First-principles data

Task: estimate the Stillinger-Weber (force field) result for Hg₃Zn₄S₃Te₄ (R3m).
Answer: lowest optical phonon frequency at Γ (imaginary shown as negative) 21.72 cm⁻¹

Q: What does r²SCAN+SOC give for Hf₂CrMn (Fm3̄m) (under uniaxial strain of -2% in the [111] direction)?
A: The density of states within about 0.2 eV of the Fermi energy is 0.657 states/eV per atom, the largest on-site spin moment is 2.660 μB and the magnitude of the largest atomic orbital magnetic moment is 0.088 μB.

Task: estimate the optB86b-vdW+SOC result for MnBPb (P21/m) (spins up-down-up-down).
Answer: net spin moment 0.00 μ_B/atom

Task: estimate the BEEF-vdW result for Ti₅NbCo₆ (Immm).
Answer: formation energy per atom -0.32 eV atom⁻¹

As measured, BaTiS3 (P63/mmc) has a volume of 22.92 Å³/atom (diffraction).
Q: What does DFT-r2SCAN give for barium titanium trisulfide (P4mm)?
A: The cell volume per atom is 22.6 A^3/atom.

Q: What does DFT-r2SCAN give for ZrCdMg₂ (P4/mmm)?
A: The cell volume per atom is 21.3 A^3/atom.

Q: What does sX-LDA give for ordered Ba₀.₅Sr₀.₅O₂ (C2/m) (at a pressure of 4 GPa)?
A: The calculated energy gap is 4.12 eV.

Q: What does SevenNet-0 (machine-learned potential) give for ZrRh6Al (P4/mmm)?
A: The stiffness matrix element C44 is 63.29 GPa, the Poisson's ratio (Voigt–Reuss–Hill average) is 0.401, the polycrystalline longitudinal sound velocity is 4.963 km/s, the shear sound speed (polycrystalline) is 2.021 km/s and the elastic-constant Debye temperature TD is 276.6 K.

Task: estimate the HSE06+D3 result for tetragonal CHN (I4mm) (at 3 GPa) (remark: doubtful).
Answer: CBM effective mass 1.37 m_e

Q: What does DFT-PBEsol give for Sc6AlN7 (I4/mmm) (at 1.5 GPa)?
A: The cell volume per atom is 10.8 A^3/atom.

Task: estimate the DFT-PBEsol result for MgSc3C (Cmmm).
Answer: formation energy per atom -0.33 eV atom⁻¹

Q: What does rVV10 give for O (Cmcm) (started as Cmcm)?
A: The Voigt–Reuss–Hill shear modulus is 6.63 GPa, the Young's modulus E in the Hill approximation is 17.64 GPa and the Poisson's ratio (Voigt–Reuss–Hill average) is 0.330.

Task: estimate the DFT-r2SCAN result for Ga2BN3 (Imm2) (at 2.5 GPa).
Answer: lowest optical phonon frequency at Γ (imaginary shown as negative) 188.2 cm⁻¹

Q: What does PET-MAD-S 1.6 (machine-learned potential) give for Ga₃AlN₃P (Pm)?
A: The formation energy per atom is -0.65 eV atom⁻¹.

Task: estimate the PET-OMat-S (machine-learned potential) result for SrLa₂Ag₃Au₃ (P6̄2m).
Answer: stiffness matrix element C44 14.50 GPa, Poisson's ratio (Voigt–Reuss–Hill average) 0.395, polycrystalline longitudinal sound velocity 2.793 km/s, shear sound speed (polycrystalline) 1.164 km/s and elastic-constant Debye temperature TD 133.4 K

Q: What does DFT (LDA) give for Cr₂CoB₂ (Immm)?
A: The density of states within about 0.2 eV of the Fermi energy is 0.710 states/eV per atom.

Q: What does optPBE-vdW give for CuAgIrBr₆ (R3) (+2.4% (0001) biaxial strain, out-of-plane dimension fixed) (remark: doubtful: the smearing may have much effect on the result)?
A: The net spin moment is 0.10 μ_B/atom.

Q: What does MACE-MPA-0 (machine-learned potential) give for Na₆PO₅Br (F4̄3m)?
A: The cell volume per atom is 16.6 A^3/atom.

Q: What does DFT-HSE06 give for SnGe₂SiO₈ (P4̄)?
A: The absorption edge at α = 10 μm⁻¹ is 5.678 eV, the reflectance R at λ = 589 nm is 5.855 %, the real refractive index (589 nm) is 1.639, the extinction coefficient κ (λ = 589 nm) is 0.000, the real refractive index (193 nm) is 1.918 and the extinction coefficient κ (λ = 193 nm) is 0.677.

Task: estimate the r²SCAN+D3(BJ) result for CF₂OS (P2₁/c).
Answer: calculated minimum direct energy gap 3.668 eV

Task: estimate the DFT-HSE06 result for Ge4TeF6 (R3).
Answer: calculated energy gap 1.96 eV

Q: What does DFT-PBEsol give for Na₃Ag₃As₂ (R3̄m) (remark: without LO-TO splitting)?
A: The highest Γ-point phonon frequency is 261 cm⁻¹.

Q: What does DFT-HSE06 give for Y3Co3In (Cmcm) (remark: doubtful: it relaxed to a cell whose proportions differ from the given one's by over 8%)?
A: The calculated energy gap is 0.00 eV.

Task: estimate the MACE-MPA-0 (machine-learned potential) result for Sr₃Li₂Zn₂Sb₄ (P3̄m1).
Answer: formation energy per atom -0.73 eV atom⁻¹